Computed values

half-Heusler ErPtBi / r²SCAN / magnetic moment per atom: 0.97 μB/atom
Pt6InAl (P4/mmm) / HSE / theoretical band gap: 0.00 eV
BaSrZn2SiGa (P3m1) / PET-MAD-S 1.6 (machine-learned potential) / V/N: 26.0 Å³ per atom
SrRuO3 (I4/mcm), +1% uniaxial strain along [001] / r²SCAN / V/N: 12.2 Å³ per atom [experimental value: unstrained SrRuO3 (Pnma): volume 12.08 Å³/atom (diffraction)]
Cd3ZnS2Se2 (P3m1) / HSE / theoretical lowest direct band-gap energy E_dir: 1.778 eV
MnGa4 (Im-3m) / PBEsol+DMFT / maximum long-time d-shell magnetic moment in the paramagnetic phase: 0.681 Bohr magnetons / maximum instantaneous local moment of a d shell: 2.010 Bohr magnetons / quasi-particle mass in units of the bare band mass: 1.718
TiWCoCu (Pmmm), +1% uniaxial strain along [001] / HSE / theoretical band gap: 0.00 eV
Ru3Cu (Pmmm) / PET-OMAD-S (machine-learned potential) / bulk elastic modulus: 276 GPa
ScCo4Au (F-43m) / GGA-PBEsol (remark: without LO-TO splitting) / ω_max(Γ): 329 cm^-1
RaZrO3 (Pm-3m) / DFT-LDA (remark: without LO-TO splitting) / ω_max(Γ): 484 cm^-1
RuAl (Amm2) / HSE / theoretical band gap: 0.00 eV [experimental value: RuAl (Pm-3m): band gap 0 eV (metallic, no gap)]
PtNi2Ga3 (P4/mmm) / BEEF-vdW / formation energy: -0.38 eV/atom
SrGaAlTe4 (P4/nbm) / GGA-PBEsol / conduction-band effective mass: 0.17 m_e
LiRhS2 (P-3m1) / GGA-PBEsol (remark: doubtful) / static relative permittivity: 19.0
IrRh2Al3 (P4/mmm) / GGA-PBEsol / elastic stiffness c33: 346.2 GPa / elastic stiffness c44: 126.7 GPa / VRH Poisson's ratio: 0.284 / longitudinal wave speed cL in a polycrystal: 6.110 km s⁻¹ / transverse acoustic velocity vT in polycrystalline form: 3.358 km s⁻¹ / Debye temperature from elastic wave velocities: 471.6 K
RuNiAgAl2 (I4mm), +1.5% biaxial strain in the (001) plane / PET-OMat-S (machine-learned potential) / V/N: 14.1 Å³ per atom
Sr3Ti2SnO9 (P-3m1), -3.6% uniaxial strain along [11-20], other dimensions held / DD-RSH-CAM / theoretical band gap: 5.57 eV
SrBr2 (P4_2/mnm) / GGA-PBEsol / theoretical band gap: 4.36 eV
Ta4Co3 (P6/mmm) / PET-OMat-S (machine-learned potential) / V/N: 14.7 Å³ per atom
Mg3YPd4 (P4/mmm) / MS2 (remark: doubtful: it includes the strain energy of another functional's geometry) / formation energy: -0.71 eV/atom
Zr2SiAsTe2 (P-4m2), +1.5% biaxial strain in the (001) plane / rVV10 (remark: without LO-TO splitting) / ω_max(Γ): 315 cm^-1
ZrRu2Zn (P4/mmm) / GGA-PBEsol / bulk elastic modulus: 201 GPa
Cs2KCo3Se6 (C2/m), -2.4% biaxial strain in the (100) plane / HSE / theoretical lowest direct band-gap energy E_dir: 1.692 eV / strain energy: 8.467 meV/atom / mean in-plane stress (negative in compression): -2.550 GPa
RuCu4Al5 (P4/mmm) / WC / near-Fermi-level density of states (DOS, window half-width ≈ 0.2 eV): 0.211 states/eV per atom